| Formula | Symmetry | Case | experiment | Method | Remark | top zone-centre optical mode [cm⁻¹] |
|---|---|---|---|---|---|---|
| ZnCdNa₂F₆ | Fm3̄m, #225 | - | - | PET-MAD-S 1.6 (machine-learned potential) | without LO-TO splitting | 564 |
| Ga₃Cu₂ | P3̄m1, #164 | +2.25% uniaxial strain along [0001], other dimensions held | - | PBEsol | without LO-TO splitting | 205 |
| Sn₂Li₂KCsS₄ | Cm, #8 | - | - | HSE06 | without LO-TO splitting | 446 |
| In2SbBi | I-42d | - | - | r2SCAN | without LO-TO splitting | 170 |
| Zr2VRh | P4/mmm | on the lattice of Ta2VRh | - | PET-OMat-S (machine-learned potential) | without LO-TO splitting | 253 |
| Ga₂Sc₆N | Fm3̄m, #225 | - | - | PET-OMAD-S (machine-learned potential) | without LO-TO splitting | 495 |
| ordered Si₀.₅Ge₀.₅ | R3̄m, #166 | - | Si0.5Ge0.5 (diamond-type random alloy, Fd-3m): highest zone-centre phonon = 490 cm⁻¹ (film, 300 K, Raman scattering) | HSE06 | without LO-TO splitting | 498 |
| Hf₂BiNaO₆ | Imm2, #44 | - | - | PBEsol | without LO-TO splitting | 785 |
| SnAu₄Pd | C2/m, #12 | - | - | PBEsol | without LO-TO splitting | 151 |
| MnP-type nickel monosilicide | - | +1% uniaxial strain along [100] | NiSi (Pnma): highest zone-centre phonon = 398 cm⁻¹ (film, Raman scattering at room temperature) | SevenNet-l3i5 (machine-learned potential) | without LO-TO splitting | 357 |
| zircon-type scandium vanadate | - | at 4 GPa | ScVO4 (I41/amd) at ambient pressure: highest zone-centre phonon = 914.2 cm⁻¹ (powder, Raman) | HISS | without LO-TO splitting | 1016 |
| SnHgAgCuS₄ | I4̄, #82 | +2.25% biaxial strain in the (001) plane | - | r2SCAN | without LO-TO splitting | 325 |
| MgHg2Zn3Te6 | P3m1 | -3.6% uniaxial strain along [0001] | - | PBEsol | without LO-TO splitting | 280 |
| CdZn₃Be₂Se₂Te₄ | C2, #5 | +2% uniaxial strain along [100], other dimensions held | - | r2SCAN | without LO-TO splitting | 448 |
| WTi₃N₂ | Imma, #74 | - | - | r2SCAN | without LO-TO splitting | 680 |
| Sn₂AlAg₃Sr₆ | C2, #5 | +2% uniaxial strain along [001] | - | PBEsol | without LO-TO splitting | 223 |
| Pt₄Mo | I4/m, #87 | -0.5% biaxial strain in the (001) plane | - | HSE06 | without LO-TO splitting | 178 |
| Ti₂N₂O | I4/mmm, #139 | - | - | PBEsol | without LO-TO splitting | 772 |
| CrNiF₆ | R3̄, #148 | - | - | MACE-MPA-0 (machine-learned potential) | without LO-TO splitting | 572 |
| KLaS2 | R-3m | +3% uniaxial strain along [1-100], other dimensions held | - | r2SCAN | without LO-TO splitting | 236 |
| HfSeTe | P3m1, #156 | at 6 GPa | - | r²SCAN+D3(BJ) | without LO-TO splitting | 236 |
| IrFe₅ | Cmmm, #65 | - | - | PET-OMat-S (machine-learned potential) | without LO-TO splitting | 291 |
| SnSeS4 | P2/m | at 4 GPa | - | rVV10 | without LO-TO splitting | 329 |
| Sn₂GeS₂Se₄ | P3m1, #156 | - | - | rVV10 | without LO-TO splitting | 297 |